{"compound": "CsScTe4", "space_group": "No. 15", "method": "r2SCAN+rVV10", "formation energy from the elements [eV/atom]": -0.89}
{"compound": "Cu3O4", "space_group": "No. 12", "method": "r2SCAN+U+rVV10", "ρ [g/cm^3]": 5.92, "energy above the convex hull of competing phases [meV/atom]": 134, "DOS at the Fermi level [per eV per atom]": 0.16}
{"compound": "(312)-oriented NaLi4Mg4Zn5BeAl5Te20 surface", "space_group": "No. 1", "method": "r2SCAN meta-GGA", "surface energy [J/m²]": 0.40}
{"compound": "ScGe2Te4", "space_group": "No. 166", "system": "no spin", "method": "r2SCAN+rVV10", "ρ [g/cm^3]": 5.82, "E_coh [eV/atom]": 3.71, "DOS at the Fermi level [per eV per atom]": 0.304}
{"compound": "La2SbS", "space_group": "No. 166", "method": "r2SCAN+rVV10", "ρ [g/cm^3]": 6.00, "energy above the convex hull of competing phases [meV/atom]": 39, "E_coh [eV/atom]": 5.54, "DOS at the Fermi level [per eV per atom]": 0.45}
{"compound": "Pb4LaTe5", "space_group": "I4/mmm", "system": "(110) surface", "method": "r2SCAN meta-GGA", "surface energy [J/m²]": 0.25}
{"compound": "ThB2O5", "space_group": "No. 30", "experiment": "ThB2O5 (C2/c): volume = 12.59 Å³/atom (diffraction)", "method": "HSE06 hybrid DFT", "atomic volume [Å^3/atom]": 8.9}
{"compound": "Rb2TeSe", "space_group": "No. 59", "method": "r2SCAN+rVV10", "net spin moment [μB/atom]": 0.00}
{"compound": "Ti6Ni17Ge4Si3", "space_group": "Fmm2", "system": "neutral Ni vacancy, Ni-rich", "method": "r2SCAN meta-GGA", "defect formation energy [eV]": 0.16}
{"compound": "(0001)-oriented In2Zr6P3S6 surface", "space_group": "No. 148", "method": "r2SCAN meta-GGA", "surface energy [J/m²]": 0.07}
{"compound": "(11-23)-oriented Os4GeSi3 surface", "space_group": "No. 146", "method": "r2SCAN meta-GGA", "remark": "may be polar", "surface energy [J/m²]": 2.25}
{"compound": "MnP-type PtSi", "system": "H at an interstitial site (H(i))", "method": "r2SCAN meta-GGA", "remark": "in a cell of 16 atoms", "E_b of one added H atom [eV]": -1.37, "relaxation volume Ω_rel of an interstitial hydrogen atom [Å3]": 7.3}
{"compound": "SrCaBi6", "space_group": "No. 225", "system": "H at an interstitial site (H(i))", "method": "r2SCAN+rVV10", "E_b of one added H atom [eV]": -0.88, "relaxation volume Ω_rel of an interstitial hydrogen atom [Å3]": 7.9, "change in total magnetic moment of the cell on adding one H atom [μB]": 0.00}
{"compound": "YHf2Au7", "space_group": "No. 59", "method": "r2SCAN meta-GGA", "theoretical electronic band gap [eV]": 0.00}
{"compound": "LaPd4Te2", "space_group": "P42/mnm", "method": "r2SCAN meta-GGA", "shear modulus G [GPa]": 31, "tensile modulus [GPa]": 85}
{"compound": "Mn3Nb8O16", "space_group": "No. 2", "method": "r2SCAN meta-GGA", "atomic volume [Å^3/atom]": 12.6}
{"compound": "(0001)-oriented LuAl2Te2S2 surface", "space_group": "No. 166", "method": "HSE06, as a correction to r2SCAN+rVV10", "remark": "about 2.3 eV less on a face of like energy", "IP (HSE06, most stable facet) [eV]": 7.74, "electron affinity (EA) from the HSE06 hybrid functional [eV]": 5.54}
{"compound": "(110)-oriented Pb3Hf2O10 surface", "space_group": "No. 29", "method": "r2SCAN meta-GGA", "surface energy [J/m²]": 1.26}
{"compound": "CsGe", "space_group": "No. 218", "method": "r2SCAN meta-GGA", "theoretical electronic band gap [eV]": 1.75}
{"compound": "Al4AsP3", "space_group": "No. 186", "method": "r2SCAN+rVV10", "ρ [g/cm^3]": 2.73, "energy above the convex hull of competing phases [meV/atom]": 8, "E_coh [eV/atom]": 4.28}
{"compound": "CaPbScTaO6", "space_group": "R3", "method": "r2SCAN meta-GGA", "bulk modulus B_0 [GPa]": 145}
{"compound": "(001)-oriented Fe2Cr3O12 surface", "space_group": "No. 60", "method": "r2SCAN+U+rVV10", "remark": "perhaps lowered by a distortion", "surface energy [J/m²]": 0.62}
{"compound": "(0001)-oriented NaPt3AgB surface", "space_group": "No. 191", "method": "r2SCAN meta-GGA", "work function [eV]": 3.74}
{"compound": "Sr6Bi2Se3", "space_group": "C2/m", "method": "r2SCAN meta-GGA", "ρ [g/cm^3]": 4.63, "energy above the convex hull of competing phases [meV/atom]": 123, "E_coh [eV/atom]": 3.76}
{"compound": "Tl2GeO3", "space_group": "No. 176", "method": "r2SCAN meta-GGA", "ρ [g/cm^3]": 6.78, "energy above the convex hull of competing phases [meV/atom]": 58, "E_coh [eV/atom]": 4.04}
{"compound": "CsAgI2", "space_group": "No. 63", "method": "r2SCAN+rVV10", "net spin moment [μB/atom]": 0.00}
{"compound": "V3O7", "space_group": "No. 9", "experiment": "V3O7 (C2/c): density = 3.58 g/cm³", "method": "r2SCAN+rVV10", "ρ [g/cm^3]": 4.40, "energy above the convex hull of competing phases [meV/atom]": 29, "E_coh [eV/atom]": 6.01}
{"compound": "(11-20)-oriented Ti5Si surface", "space_group": "No. 155", "method": "r2SCAN meta-GGA", "surface energy [J/m²]": 2.14}
{"compound": "BaCaNF", "space_group": "No. 59", "method": "HSE06 hybrid DFT", "atomic volume [Å^3/atom]": 21.3}
{"compound": "(001)-oriented K7AsS2 surface", "space_group": "No. 62", "method": "r2SCAN+rVV10", "remark": "from the mean of two faces 0.4 eV apart; about 0.5 eV less on a face of like energy", "semilocal EA [eV]": 1.31, "VBM depth below vacuum (semi-local functional) [eV]": 2.44}
{"compound": "HfNb4C5", "space_group": "I4/mmm", "method": "DFT (PBEsol)", "ρ [g/cm^3]": 9.02, "energy above the convex hull of competing phases [meV/atom]": 14, "DOS at the Fermi level [per eV per atom]": 0.34}
{"compound": "(100)-oriented MoFeSi surface", "space_group": "No. 216", "system": "no spin", "method": "r2SCAN meta-GGA", "surface energy [J/m²]": 3.30}